Computed values

tantalum tungsten boride (TaWB$_2$) in #59 by r2SCAN → theoretical VBM–CBM gap 0.00 eV
ordered Na$_{0.5}$Li$_{2.5}$Ga$_4$SbTe$_6$ in #1 by r2SCAN → cell volume per atom 30.3 A^3/atom
beryllium sulfide (Be$_{27}$S$_{26}$) in #216 by r2SCAN → cell volume per atom 14.5 A^3/atom
CaSiO3 in I4/mcm by G0W0@r2SCAN → theoretical direct–fundamental quasiparticle gap difference (G₀W₀, electron–hole interaction neglected) 0.00 eV
Li3Ni2Zn8 in I-43m by r2SCAN → shear elastic modulus 29 GPa, Young's modulus E 78 GPa
chalcopyrite LiInS$_2$ in #122 by r2SCAN+rVV10 → cell volume per atom 22.5 A^3/atom; vs experiment: LiInS2 (Pna21): volume 22.43 Å³/atom (diffraction)
C49-TiSi$_2$(131) surface by r2SCAN (remark: on (131), next to Ti) → r2SCAN H$_2$* dissociation barrier 0.42 eV, E$_{TS}$ for H$_2$ dissociation in r2SCAN -0.03 eV
LaTh$_2$Sc intermetallic in #123 by r2SCAN → cell volume per atom 31.5 A^3/atom
nickel titanium telluride (NiTi$_2$Te$_4$) in #12 by r2SCAN → cell volume per atom 26.7 A^3/atom
Cs$_{16}$Ag$_7$Bi$_8$GaCl$_{48}$ in #225 by HSEsol → magnetic moment 0.00 μB per atom
BaSc2Hf2N5 in R-3m by r2SCAN → cell volume per atom 13.0 A^3/atom
yttrium rhodium carbide (Y$_3$RhC$_4$) in #12 by r2SCAN+rVV10 → density 5.76 g/cm^3, ΔE vs. competing phases 111 meV/atom, E$_{coh}$ 6.64 eV/atom, density of states at the Fermi level 0.26 per eV per atom
hafnium tantalum nitride (Hf$_5$Ta$_3$N$_{12}$) in #199 by r2SCAN → magnetic moment 0.00 μB per atom
zinc beryllium selenide (ZnBe$_4$Se$_5$) in #82 by r2SCAN → electronic dielectric permittivity ε$_{el}$ (r2SCAN meta-GGA) 5.76
Hg4(HF)(OH)4F4 in P21, (001) surface by band alignment in G0W0 (on r2SCAN's bands) → G0W0 ionization potential 8.57 eV, G0W0 electron affinity of the most stable surface 4.50 eV
rubidium copper protactinium sulfide (RbCu$_2$PaS$_4$) in #12, (001) surface plane by r2SCAN → surface energy σ 0.18 J/m2